Li2TlBiCl6 [Fm-3m, No. 225] was studied in HSE06@PBE, where its theoretical direct band gap equals 1.861 eV.
A sheet of WMoS4 was studied in HSEsol, where its theoretical direct band gap equals 2.233 eV.
Within GW (G0W0@PBE), alpha-germanium monoselenide [Pnma, No. 62] is found to have a theoretical direct band gap of 1.125 eV. Experimentally, it has a smallest direct gap of 1.15 eV (single crystal, room-temperature absorption).
Within AM05, zinc blende SiGe (+1.12% shear strain between [110] and [001]) is found to have a theoretical direct band gap of 1.562 eV.
Within hybrid DFT (HSE06), In3PAs2 [Pmm2, No. 25] (+2% biaxial strain in the (001) plane) is found to have a theoretical direct band gap of 0.444 eV. Experimentally, unstrained In3PAs2 (alloy, F-43m) has a band gap of 0.7 eV (0 K, transmission edge and photoluminescence).
Within HSE06@PBE, MgCd2Te3 [P3m1, No. 156] (+2% biaxial strain in the (0001) plane, other dimensions held) is found to have a theoretical direct band gap of 1.713 eV.
Within HSE06@PBE, Cd3SSeTe [Imm2, No. 44] (-1% biaxial strain in the (001) plane) is found to have a theoretical direct band gap of 1.120 eV.
W2S3Se [Pmm2, No. 25] was studied in hybrid DFT (HSE06), where its theoretical direct band gap equals 1.772 eV.
cubic BAs [F-43m] was studied in DFT-PBE, where its theoretical direct band gap equals 3.291 eV. As measured, it has a smallest direct gap of 4.12 eV (zinc blende, 300 K, spectroscopic ellipsometry).
Within hybrid DFT (HSE06), a sheet of GeBi2STe3 (+1.5% uniaxial strain in its plane, at right angles to a shortest lattice vector) is found to have a theoretical direct band gap of 0.651 eV.
Na3SbSeS3 [R3m, No. 160] (-1.5% biaxial strain in the (0001) plane) was studied in mBJ, where its theoretical direct band gap equals 2.623 eV.
Within DFT (LDA), Sc3GaO6 [R3, No. 146] (on the lattice of In3GaO6) is found to have a theoretical direct band gap of 3.985 eV.
Within WC, a sheet of InGaS2 (+2% biaxial strain in its plane) is found to have a theoretical direct band gap of 1.460 eV.
Within hybrid DFT (HSE06), cubic perovskite strontium zirconium oxide is found to have a theoretical direct band gap of 5.192 eV.
tetragonal germanium oxide was studied in revTPSS, where its theoretical direct band gap equals 1.874 eV. When it is measured, the optical gap is 5.35 eV (rutile, direct-allowed transition).
Within DFT-PBE, pyrite-type ruthenium disulphide (started as pyrite) is found to have a theoretical direct band gap of 0.923 eV. In experiments on RuS2 (Pa-3), the smallest direct gap is 1.85 eV.
Ge3Si3N8 [Pm, No. 6] (-0.75% biaxial strain in the (001) plane) was studied in SCAN, where its theoretical direct band gap equals 3.877 eV.
Within r²SCAN+rVV10, SnGe5N8 [F-43m, No. 216] is found to have a theoretical direct band gap of 1.847 eV.
WMoTe4 [P-6m2, No. 187] was studied in hybrid DFT (HSE06), where its theoretical direct band gap equals 1.368 eV.
BaHfS3 [P4mm] was studied in GW (G0W0@PBE), where its theoretical direct band gap equals 1.804 eV.
Within hybrid DFT (HSE06), Sc2Ge2Te5 [P-3m1, No. 164] (+1.6% biaxial strain in the (10-10) plane, other dimensions held) is found to have a theoretical direct band gap of 1.137 eV.
Within r²SCANh, Pb2HfTiO6 [Pmm2, No. 25] (+1.6% biaxial strain in the (001) plane) (remark: doubtful: the k-points may have missed a band edge, or a crossing of bands) is found to have a theoretical direct band gap of 3.504 eV.
Within GLLB-SC, TaVO5 [P2/m, No. 10] (+3% biaxial strain in the (001) plane, other dimensions held) is found to have a theoretical direct band gap of 2.476 eV.
Within r²SCANh, TlBiS2 (thallium bismuth disulfide) [R-3m, No. 166] is found to have a theoretical direct band gap of 1.103 eV. Experimentally, it has a band gap of 0.4 eV.